Computed values

Calculations on Ti3Ta2NbGe4 (Amm2) (-2% biaxial strain in the (001) plane) with PET-MAD-S 1.6 (machine-learned potential) yield a mean atomic volume of 15.7 A^3/atom. With PBEsol, we obtain for Cd2 Cs1 Na2 O4 Rb1 (C2, no. 5) ((001) in-plane biaxial strain of -1.2%) a hole effective mass mh* harmonically averaged over directions of 1.293 m_e, an elastic strain energy of 1.380 meV atom⁻¹ and an average in-plane stress (tensile positive) of -0.918 GPa. With EAM (force field), we obtain for Al a Debye temperature from elastic constants of 451.0 K. As measured, it has a Debye temperature of 395 K (from electrical resistivity). With LDA, we obtain for Li2BaGeO4 (I-42m) a calculated band gap of 3.87 eV. With PBEsol+DMFT, we obtain for Bi2 O8 Pd1 Pt1 (P2/m, no. 10) ((100) in-plane biaxial strain of +0.5%) a calculated band gap of 0.00 eV. Calculations on Co1 Ga1 U1 (P6̄2m, no. 189) ((0001) in-plane biaxial strain of +1.6%) with LDA yield a magnetic moment per atom of 0.29 μ_B/atom. When unstrained Co1 Ga1 U1 (P-62m) is measured, the saturation moment per atom is 0.2167 μB (spontaneous magnetization). Calculations on In2 Ni4 Sn1 (R3̄m, no. 166) with PBEsol yield a mean atomic volume of 15.3 A^3/atom. Calculations on Ba1 O4 Sr3 (Cmmm, no. 65) with r2SCAN+rVV10 (remark: doubtful) yield an electron effective mass m* of 0.52 m_e. With rev-vdW-DF2, we obtain for Mo2IrCo5 (Amm2) a ΔHf of -0.14 eV atom⁻¹. Calculations on Ge1 Pd1 Zr1 (P6̄m2, no. 187) with r²SCAN yield a mean atomic volume of 17.2 A^3/atom. Calculations on CsPbBr3 (P4/mbm) (+1.2% biaxial strain in the (001) plane) with HSE06 yield a strain along the (001) plane normal of -0.600 %. With r2SCAN+rVV10, we obtain for Ge1 Se1 Sn1 Te1 (R3m, no. 160) (uniaxial [0001] strain of +3%) a unit cell dimension a of 4.163 Å, a c lattice constant of 44.38 Å, a crystal density of 5.952 g/cm^3, an average nearest-neighbor distance of 2.825 Å, a distance from tellurium to the closest atom in its first coordination shell of 2.822 Å and a distance from tellurium to the furthest atom in its first coordination sphere of 3.393 Å. With GW (G0W0@PBE), we obtain for As1 Ca2 I1 (P3m1, no. 156) a calculated minimum direct band gap of 3.039 eV. With AM05, we obtain for Rh ((110) in-plane biaxial strain of -2%) a mean atomic volume of 13.0 A^3/atom. Measurements on unstrained Rh (Fm-3m) find a volume of 13.75 Å³/atom (diffraction). With PET-OMat-S (machine-learned potential), we obtain for CaMgSb (I4/mmm) (-3% uniaxial strain along [001]) an elastic strain energy of 6.936 meV atom⁻¹ and a uniaxial stress (tension positive) of -2.808 GPa. With LDA, we obtain for Ag3 As1 Ca3 P2 (P6̄, no. 174) a lowest zone-centre optic mode frequency (negative when imaginary) of 77.81 cm⁻¹.